First-principles data

When MnSrO3 (C2/c, #15) is calculated with r²SCAN+U, the volume is 12 Å³/atom. In the lab, MnSrO3 (P63/mmc) shows a volume of 11.64 Å³/atom (diffraction).